First-principles data

## KMgSb [P4/nmm]
HSE06@PBE results
calculated E$_g$^dir: 1.863 eV

## alpha-titanium tribromide, 2D form, 2-layer slab
HSE06 hybrid DFT results
net spin moment: 0.25 μ_B/atom

## ordered Zr$_{0.5}$Ti$_{0.5}$GeSi(110) slab [F222, no. 22], thickness t = 11.0 Å
DFT (PBE) results
average nearest-neighbor distance ⟨d$_{NN}$⟩: 2.611 Å
slab thickness d between the centres of the outermost atoms: 10.44 Å
minimum distance between any two atoms: 2.569 Å

## ordered Mg$_{0.75}$Zn$_{0.25}$Sn$_{0.5}$Si$_{0.5}$O$_3$ [R3, no. 146]
rigid-ion Morse (force field) results
stiffness matrix element C44: 45.97 GPa
maximum phonon frequency at Γ (simulation cell): 832.4 1/cm
energy relative to the composition-weighted average of Zn$_2$SnSiO$_6$ and Mg$_2$SnSiO$_6$ in their R3 forms: -1.433 meV per atom
Poisson's ratio (Voigt–Reuss–Hill average): 0.306
longitudinal wave speed c$_L$ in a polycrystal: 7.081 km s⁻¹
S-wave velocity of the polycrystalline material: 3.745 km s⁻¹

## AlAs$_2$In$_2$Sb [P3m1, no. 156]
r2SCAN meta-GGA results
ΔH$_f$: -0.35 eV per atom

## carbon dioxide(0001) slab [P3$_1$21, no. 152], thickness t = 4.6 Å
r2SCAN meta-GGA results
calculated energy band gap: 6.10 eV

## Cd$_2$ClP [P3m1, no. 156], 2D form, 3-layer slab
r2SCAN+D3(BJ) results
remark: doubtful
work function Φ: 4.49 eV

## ordered Mg$_{0.5}$Zn$_{0.5}$O(11$\bar{2}$0) slab [R3m, no. 160], thickness t = 6.5 Å
r2SCAN meta-GGA results
ionization potential: 5.75 eV

## TlGaS2 [P3m1], sheet, 2 layers
HSE06@PBE results
calculated E$_g$^dir: 1.192 eV
expt.: bulk TlGaS2 (monoclinic, C2/c): smallest direct gap = 2.62 eV (single crystal, low temperature, exciton peak plus estimated exciton binding energy, exciton absorption)

## vanadyl molybdate [P4/n, no. 85], 2D form, 1L
r2SCAN+D3(BJ) results
cleavage energy: 0.69 J/m²

## CoCu [P-6m2], (11-20) surface, 7.4 Å film
DFT (PBEsol) results
average nearest-neighbor distance ⟨d$_{NN}$⟩: 2.365 Å
slab thickness d between the centres of the outermost atoms: 6.150 Å
minimum distance between any two atoms: 2.299 Å

## AgNi(11$\bar{2}$0) slab [P$\bar{6}$m2, no. 187], thickness t = 8.1 Å
DFT (PBEsol) results
spin polarisation of the electronic states near the Fermi level: -60.52 %
largest local spin magnetic moment μ$_{spin}$: 0.465 μ_B

## Ta3Cu [Pm-3m], (111) surface, 7.0 Å film
DFT (PBE) results
work function Φ: 4.63 eV

## AlVC2 [R3m], (11-20) surface, 6.5 Å film
DFT (PBEsol) results
ionization potential: 4.45 eV

## VW4Ge3Si7 [Cm], neutral W vacancy (site 3 of 4), 30-atom cell, from the pure elements
PET-OMat-S (machine-learned potential) results
energy of formation: 3.26 eV

## NbP2O7 [Pa-3], V substituting for Nb, 1 in 4
DFT (PBEsol) results
remark: doubtful
DOS within ~0.4 eV of E$_F$: 0.379 states/eV per atom
spin polarisation of the electronic states near the Fermi level: 19.91 %
largest local spin magnetic moment μ$_{spin}$: 2.047 μ_B

## Hf3ZrO8 [Pmm2]
DFT (PBE) results
calculated largest gap near E$_F$: 4.521 eV
calculated electronic gap between occupied and empty levels: 4.521 eV

## N$_2$TaW(11$\bar{2}$0) slab [P3m1, no. 156], thickness t = 9.2 Å
DFT (PBEsol) results
calculated energy band gap: 0.00 eV

## BaCa$_2$OPb [P4/mmm, no. 123]
SevenNet-l3i5 (machine-learned potential) results
modulus of rigidity (Hill average): 18.16 GPa
polycrystalline Young's modulus (Hill): 46.30 GPa
maximum phonon frequency at Γ (simulation cell): 242.4 1/cm

## Cl$_3$K$_2$Na [P$\bar{3}$m1, no. 164], neutral K$_\text{i}$, -1.2% biaxial strain in the (0001) plane (cubic {111}), 24-atom supercell, referenced to the pure elements
SevenNet-l3i5 (machine-learned potential) results
energy of formation: -0.56 eV

## K2PdC2 [P-3m1], neutral C vacancy, 30-atom cell
MS2 results
remark: doubtful
calculated largest gap near E$_F$: 0.656 eV
expt.: K2PdC2 (P-3m1): optical gap = 2.55 eV (at the absorption edge's inflection point, at an unstated temperature, by diffuse reflectance, on a powder)

## ordered Sc$_{0.5}$Al$_{0.5}$YN$_2$ [P$\bar{4}$2m, no. 111], neutral Va$_\text{Y}$, supercell size: 32 atoms
DFT (PBEsol) results
calculated largest gap near E$_F$: 0.848 eV
calculated electronic gap between occupied and empty levels: 0.083 eV

## TiSiC2 [P3m1], N substituting for C (next to 1 Si and 3 Ti), under -1.5% of biaxial strain in the (0001) plane (on the ordered crystal's own axes), 1 in 16
DFT-LDA results
remark: doubtful
total spin moment per cell: 0.478 μ_B
largest local spin magnetic moment μ$_{spin}$: 0.080 μ_B

## TaSnSe4 [P-3m1], Nb substituting for Ta, 1 in 4
PET-OMat-S (machine-learned potential) results
remark: doubtful: it includes the strain energy of another functional's geometry
substitution energy: -0.10 eV

## BaCd2P2 [P-3m1], neutral Ba vacancy, 30-atom cell
TPSS results
calculated largest gap near E$_F$: 0.902 eV
calculated electronic gap between occupied and empty levels: 0.000 eV
expt.: undoped BaCd2P2 (P-3m1): band gap = 1.46 eV (powder, photoluminescence)

## N$_3$TaW$_2$(11$\bar{2}$0) slab [P$\bar{6}$m2, no. 187], thickness t = 5.8 Å
DFT (PBE) results
calculated energy band gap: 0.00 eV

## GeSb$_2$Se$_2$Te$_2$ [R3m, no. 160]
rev-vdW-DF2 results
volume per atom: 28.5 Å^3/atom

## aluminum monosulfide, Cd$_\text{Al}$ in a sheet, 1/18 substitution
DFT (PBEsol) results
remark: doubtful
total spin moment per cell: 1 μ_B

## 2H-gallium arsenide(10$\bar{1}$0) slab, thickness t = 14.1 Å
bond-order (force field) results
specific surface energy: 0.94 J/m²
expt.: GaAs (F-43m): surface energy = 0.73 J/m² (single crystal, (110) face, indentation bend fracture)

## CdLi [R$\bar{3}$m, no. 166], In$_\text{Cd}$, with 25% indium
r2SCAN meta-GGA results
DOS within ~0.4 eV of E$_F$: 0.329 states/eV per atom

## ordered PtPdSe$_3$Te$_{0.5}$S$_{0.5}$ [P1, no. 1]
HSEsol results
calculated energy band gap: 0.85 eV

## Fe$_3$Ni [Cmmm, no. 65]
DFT-LDA results
DOS within ~0.2 eV of E$_F$: 0.947 states/eV per atom
avg. Fermi velocity v$_F$: 3.030 10⁵ m/s
spin polarisation of the electronic states near the Fermi level: -31.49 %
largest local spin magnetic moment μ$_{spin}$: 2.569 μ_B